InAlPSb in P3m1, #156, (11-20) face, 8.5 Å thick film | WC | CBM depth below vacuum 3.90 eV
Cu-In compound Cu11In9 in P2/m, #10, Cd_In (site 1 of 5), substitution level 1/18 | r²SCAN | unit-cell edge length a 7.339 Å | b lattice parameter 4.340 Å | cell length c 10.41 Å | average distance from the dopant site to its 12 nearest neighbors 2.903 Å | atomic volume change ΔΩ/Ω0 -0.289 %
lithium aluminum lead oxide (LiAlPb2O6) in R3, #146, Cd_Li, substitution level 1/4 | mTASK | computed width of the largest electronic gap close to EF 1.283 eV | computed energy gap between occupied and unoccupied states 0.000 eV
ordered MoS1.5Te0.5 in P2/m, #10, 2D form, 1L | r2SCAN+D3(BJ)+SOC (remark: doubtful) | CBM depth below vacuum 4.62 eV
SrLaAgSSe2 in Cmcm, I substituting for Se, 1 in 12 | AM05 | computed width of the largest electronic gap close to EF 1.608 eV | computed energy gap between occupied and unoccupied states 0.000 eV
GaAlS3 in R3c | PET-OMat-S (machine-learned potential) | G_Hill 37.69 GPa | modulus of elasticity (Hill average) 99.12 GPa | C11 154.1 GPa | C12 69.48 GPa | C13 50.98 GPa | C33 154.2 GPa
fct CoPt | r²SCAN | density of states N(E) averaged over approximately EF ± 0.4 eV 0.814 states/eV per atom | DOS spin polarization near EF -62.65 % | highest spin moment of any atom 2.142 μB [measured: ordered moment 1.7 μB (for Co, on a powder)]
strontium telluride (SrTe3) in P-421m, #113, (100) face, 3.9 Å thick film | LDA (remark: doubtful: it includes the strain energy of another functional's geometry) | γ_surf 0.42 J/m2
InGa2P2Sb in Imm2, #44 | GGA-PBEsol (remark: doubtful: the gap is so narrow that the bands may be crossed or inverted) | computed bandgap 0.08 eV
Zn3SSe2 in Cm, neutral S-on-Se antisite (site 3 of 4), 36-atom cell | PBEsol+D3(BJ) | computed width of the largest electronic gap close to EF 1.537 eV | computed energy gap between occupied and unoccupied states 1.537 eV
V-Cr-Mo-Mn compound V2Cr3MoMn6 in I4mm, #107 | r²SCAN (remark: doubtful: the cells may be in different spin or electronic states, so their differences needn't come from the stated change) | volume per atom 11.5 Å3/atom
Zr-Ir compound Zr5Ir3 in P63/mcm, #193, Hf_Zr (8-fold site), substitution level 1/20 | r²SCAN | substitution energy -0.07 eV
yttrium platinum aluminum germanide (Y2Pt3AlGe4) in P-4m2, #115 | r²SCAN | unit-cell edge length a 4.052 Å | cell length c 11.14 Å
InAlS2 in Ima2 | GGA-PBEsol (remark: without LO-TO splitting) | highest optical phonon frequency at Γ 472 cm^-1
erbium iridium silicide (ErIr2Si2) in I4/mmm, #139, Rh_Ir, 10% Rh doping | GGA-PBEsol | unit-cell edge length a 4.036 Å | cell length c 9.905 Å | average distance from the dopant site to its 4 nearest neighbors 2.378 Å | atomic volume change ΔΩ/Ω0 -0.120 %
calcium copper oxide (CaCu7O12) in Im-3, #204, H_i (q = 0), supercell size: 40 atoms, reference: pure elements | GGA-PBEsol | formation energy -1.13 eV
LaIr2GaGe in P4/nmm, (100) surface, 8.4 Å film | rev-vdW-DF2 | density of states N(E) averaged over approximately EF ± 0.2 eV 0.560 states/eV per atom
LaH2I in P-3m1, #164, 2D form, 1L | r2SCAN+D3(BJ) | cleaving energy 0.24 J/m2
Ti-Ta-Ag-Al compound Ti2TaAg3Al6 in I4mm, #107, Ta_Ag (q = 0) (next to 6 Ag, 2 Al and 4 Ti), periodic cell with 48 atoms | r2SCAN+rVV10 | density of states N(E) averaged over approximately EF ± 0.4 eV 0.613 states/eV per atom
1T-SiTe2, Nb_Si, substitution level 1/18 | rVV10 | substitution energy -0.88 eV
lithium silver aluminum selenide (LiAgAl2Se4) in I-4, #82 | r²SCAN | C44 25.56 GPa | ν_VRH 0.330 | speed of sound (longitudinal, polycrystalline) 4.179 km s⁻¹ | polycrystalline transverse sound velocity 2.104 km s⁻¹ | ΘD (elastic) 243.6 K
Heusler TiPd2Sn, (110) face, 4.5 Å thick film | r2SCAN+D3(BJ) | E_vac − EF 4.27 eV
Ta-Ti-Pt-Al compound TaTiPtAl3 in P63mc, #186 | WC | reflectance at 589 nm 54.36 % | refractive index at a wavelength of 589 nm 3.518 | k (589 nm) 3.228 | refractive index at a wavelength of 193 nm 1.644 | k (193 nm) 2.583
MgCr2O4 in Cmcm, neutral O vacancy (next to 3 Cr and 2 Mg), 42-atom cell | GGA-PBEsol (remark: not the ground state) | total spin magnetic moment of the cell 36 μB | highest spin moment of any atom 2.514 μB